| formula | space group | system | functional | remark | calculated band gap [eV] | experimental value |
|---|---|---|---|---|---|---|
| MoCo | P4/mmm | (101) surface, 17.0 Å film | rVV10 | - | 0.0 | - |
| chalcopyrite ZnGeP2 | I-42d | - | optB86b-vdW | - | 1.1 | band gap 2.0 eV (single crystal, absorption edge and electroreflectance) |
| TaNb3 | Fm-3m | (110) surface, 4.7 Å film | WC | - | 0.0 | - |
| Tl3Br2I | P-6m2, #187 | - | HSE03 | - | 2.2 | - |
| ZrTiSi2 | - | (100) film, about 10 Å thick (on the ordered crystal's own axes), with Nb for the outermost Zr | PBE | - | 0.0 | - |
| SnHfSi2O8 | I-4m2, #119 | - | PBE | - | 3.0 | - |
| Sc2GeHfO7 | Cm, #8 | - | HSEsol | - | 6.1 | - |
| Ga3Li(111) surface | Pm-3m, #221 | t_film = 9.3 Å | SCAN | - | 0.0 | - |
| HfSSe | P-3m1, #164 | two-dimensional crystal, thickness 1 layer | PBE0@PBE | - | 2.2 | - |
| ordered Ge0.5Si0.5O2(100) surface | Cmmm, #65 | t_film = 15.3 Å | HSE06@PBE | - | 4.4 | - |
| VBiP2Br2 | Pm, #6 | two-dimensional crystal, thickness 1 layer | r²SCAN | - | 0.0 | - |
| MgTe | F-43m | - | HSE06 | - | 3.1 | band gap 3.5 eV (quoted in the Experimental column of Table 1) |
| CdSn5O6 | Pm | sheet, 1 layer | PBE+D3(BJ) | - | 1.6 | - |
| AgLi4Cl5 | I4/mmm, #139 | - | LAK | - | 2.7 | - |
| Cd3SeTe2 | P3m1 | (11-20) surface, 6.9 Å film | PBE | - | 1.4 | - |
| PtCu2 | I4/mmm | (001) surface, 19.6 Å film | LDA | - | 0.0 | - |
| Sb2Se3 | Pnma | - | r2SCAN+D4 | - | 1.0 | band gap 1.2 eV (orthorhombic) |
| MoTeSe | - | sheet | HSE06@PBE | - | 1.6 | - |
| WPbS4(001) surface | I41/a, #88 | t_film = 11.6 Å | PBEsol | - | 0.9 | - |
| Ga2TeSe | P3m1 | sheet, 2 layers | HSE06@PBE | - | 1.6 | GaTe0.5Se0.5 (alloy, monoclinic, C2/m): band gap 1.8 eV (nanostructure, photoluminescence) |
| Al3AuLa(100) surface | I4mm, #107 | t_film = 8.7 Å | PBE | - | 0.0 | bulk Al3AuLa (I4mm): band gap 0 eV (a metal, no gap) |
| Al2Co(11-20) surface | P-3m1, #164 | t_film = 6.9 Å | AM05 | - | 0.0 | - |
| TaNbMoCo9 | R3m | - | PBE | - | 0.0 | - |
| SrFe2As2 | I4/mmm | (101) surface, 11.1 Å film | PBE | doubtful | 0.0 | - |
| BiSnSbTe4 | R3m, #160 | - | PBE0 | - | 1.1 | - |
| In2SeS | P3m1 | sheet, 2 layers | PBE+D3 | - | 1.3 | - |
| ordered Cd0.5Zn0.5S0.5Se0.5 | P3m1, #156 | - | PBEsol | - | 1.1 | Cd0.5Zn0.5S0.5Se0.5 (wurtzite, P63mc): band gap 2.45 eV (film, 300 K, optical transmission) |
| M'-TaYO4 | - | - | HSE06 | - | 5.6 | optical gap 5.1 eV (at an unstated temperature, from absorption and luminescence, on a powder) |
| α-PtO2 | P-3m1 | - | HSE06@PBE | - | 2.8 | PtO2 (P-3m1): band gap 1.8 eV (nanostructure, quoted from Jin et al.) |
| beta-Ge3N4 | P63/m | - | HSE06@PBE | - | 3.6 | - |
| FeSbAs | Pmn21, #31 | - | r²SCAN | - | 0.2 | - |
| InSc2N3(10-10) surface | P-3m1, #164 | t_film = 8.4 Å | HSE06+D3(BJ)-ATM | - | 0.8 | - |